Calculated properties

| compound | symmetry | system | method | remark | theoretical band gap [eV] | expt. |
|---|---|---|---|---|---|---|
| Li3PTe4 | I-42m, No. 121 | - | TM | - | 0.81 | - |
| AuIn2 | P4/mmm, No. 123 | at the lattice parameters of PdIn2 | HSE06 | - | 0.00 | unstrained AuIn2 (Fm-3m): band gap = 0 eV (a metal, no gap) |
| RbSrBiBr6 | P312 | - | HSE06 | - | 4.52 | - |
| CuIn3La | I4mm, No. 107 | - | HSE06 | - | 0.00 | - |
| PdZr | P4/nmm, No. 129 | at the lattice parameters of TaPd | AM05 | - | 0.00 | - |
| B20 CoSi | - | +2.4% strain along [110], no Poisson relaxation | HSE06 | - | 0.00 | - |
| famatinite Cu3S4Sb | I-42m, No. 121 | under uniaxial strain of -1% in the [100] direction | HSE06 | doubtful | 0.80 | unstrained Cu3S4Sb (famatinite, I-42m): band gap = 0.74 eV (298 K) |
| rutile O2Sn | P42/mnm, No. 136 | +1.6% strain along [110], no Poisson relaxation | HSE06 | - | 2.76 | unstrained O2Sn (rutile, P42/mnm): band gap = 3.7 eV (0 K) |
| ErMn2Si2 | I4/mmm, No. 139 | - | PBEsol | - | 0.00 | - |
| GaHfIr2 | I4/mmm, No. 139 | - | MS0 | - | 0.00 | - |
| Rb2AgInCl6 double perovskite | Fm-3m | - | LDA | - | 0.77 | - |
| L10 AuCu | P4/mmm | +2% uniaxial strain along [100], other dimensions held | r²SCAN+SOC | - | 0.00 | - |
| CGe6Si | P3m1, No. 156 | +1.5% (0001) biaxial strain, out-of-plane dimension fixed | HISS | - | 0.00 | - |
| RuSn | Pm-3m, No. 221 | at the lattice parameters of RuAl | rev-vdW-DF2 | - | 0.00 | - |
| O4Sn3Sr | P-62c, No. 190 | - | HSE06 | - | 2.39 | - |
| CdI2-type Se2Sn | - | - | HSE06+D3(BJ) | - | 1.28 | band gap = 1.0 eV (1T layered hexagonal (trigonal), optical absorption) |
| Na2PbHgCl6 | R3 | -0.75% uniaxial strain along [1-100] | HSEsol+SOC | - | 3.15 | - |
| Al2GaN3 | I-4m2, No. 119 | - | B3LYP | - | 5.10 | Al2GaN3 (alloy, P63mc): band gap = 4.87 eV (film, optical transmittance and reflectance) |
| GaLiMgO3 | Imm2, No. 44 | at the lattice parameters of LiMgInO3 | LDA | - | 2.39 | - |
| Zr3TiO8 | P-43m | -0.8% biaxial strain in the (001) plane | HSEsol | - | 5.10 | - |
| GeSi3C4 | P-4m2 | +3% uniaxial strain along [001], other dimensions held | mBJ | - | 2.19 | - |
| Ca2Ag2Al | Immm | - | r²SCAN+SOC | - | 0.00 | - |
| H2Rb2Te | C2/c, No. 15 | +1.6% (100) biaxial strain, out-of-plane dimension fixed | PBEsol | - | 2.98 | - |
| Al4C2SSe | I-4, No. 82 | [100]–[001] shear strain: +1.8% | GW (G₀W₀@r²SCAN) | - | 2.44 | - |